First-principles data

[r²SCAN] RbFeF4 in P4/mmm: volume = 16.1 Å³/atom; vs measured: RbFeF4 (Pbcm): volume = 15.30 Å³/atom (diffraction)